First-principles data

Task: estimate the r²SCAN result for bismuth monotelluride [Fm-3m, #225].
Answer: ΔHf -0.05 eV per atom
As measured, BiTe (P-3m1) has a formation enthalpy of -34 kJ/mol (298 K, EMF of concentration cells).